Simulation summary

We ran r2SCAN+U on the lutetium chromium tantalum oxide Lu2CrTaO7 (P4_122, #91) and found that its bulk elastic modulus is 177 GPa.

We ran r²SCAN on rhombohedral SmOF and found that its bulk elastic modulus is 141 GPa.

When intermetallic Hf3ZrNb2Al2 (Pm, #6) is calculated with r²SCAN, the bulk elastic modulus is 124 GPa.

When the potassium niobium sulfide KNbS2 (P6_3/mmc, #194) is calculated with r2SCAN+rVV10, the bulk elastic modulus is 82 GPa.

We ran r²SCAN on Cd2PI (I-42d, #122) and found that its bulk elastic modulus is 35 GPa.

We ran r²SCAN on tetragonal TiSnO3 and found that its bulk elastic modulus is 75 GPa. When TiSnO3 (R-3) is measured, the bulk modulus is 23 GPa (synchrotron powder diffraction in a diamond anvil cell to 19 GPa).

We ran r²SCAN on La3PS2 (Immm, #71) and found that its bulk elastic modulus is 81 GPa.

When intermetallic LiCa4Tl3 (R-3m, #166) is calculated with r²SCAN, the bulk elastic modulus is 32 GPa.

When Ag3Au3Ge10P12 (R3m, #160) is calculated with r2SCAN+rVV10, the bulk elastic modulus is 81 GPa.

We ran r²SCAN on Cs2Bi2V2WO12 (C2/c, #15) and found that its bulk elastic modulus is 34 GPa.

When Li4CuZnSi2 (P-4m2) is calculated with r²SCAN, the bulk elastic modulus is 67 GPa.

We ran r²SCAN on the zinc titanium tin nitride Zn3TiSn2N6 (Pmc2_1, #26) and found that its bulk elastic modulus is 159 GPa.

When PdSiSe (P213) is calculated with r2SCAN+rVV10, the bulk elastic modulus is 124 GPa.

We ran r²SCAN on the sodium tantalum niobium oxide Na2TaNbO4 (P-3m1, #164) and found that its bulk elastic modulus is 167 GPa.

We ran r²SCAN on LiCa2C12As (P-3m1) and found that its bulk elastic modulus is 127 GPa.

When CsCdSbTe3 (Cmcm) is calculated with r²SCAN, the bulk elastic modulus is 19 GPa.

When the titanium vanadium ruthenium silicide TiV10RuSi4 (I-42m, #121) is calculated with r²SCAN, the bulk elastic modulus is 206 GPa.

When intermetallic K4Pd (Cmcm, #63) is calculated with r2SCAN+rVV10, the bulk elastic modulus is 5 GPa.

We ran r²SCAN on CdGaSbS (Pmn2_1, #31) and found that its bulk elastic modulus is 55 GPa.

When the thulium molybdenum oxide Tm2Mo2O7 (Cmc2_1, #36) is calculated with r2SCAN+U, the bulk elastic modulus is 125 GPa.

We ran r²SCAN on the zirconium niobium carbide ZrNb2C3 (P6_3/mmc, #194) and found that its bulk elastic modulus is 276 GPa.

We ran r²SCAN on the lithium calcium scandium oxide Li2Ca3Sc4O8 (P-3m1, #164) and found that its bulk elastic modulus is 143 GPa.

We ran r²SCAN on the lead titanium vanadium oxide Pb4Ti3VO12 (I4mm, #107) and found that its bulk elastic modulus is 73 GPa.

When Be5Se4S (I-4m2, #119) is calculated with r2SCAN+rVV10, the bulk elastic modulus is 85 GPa.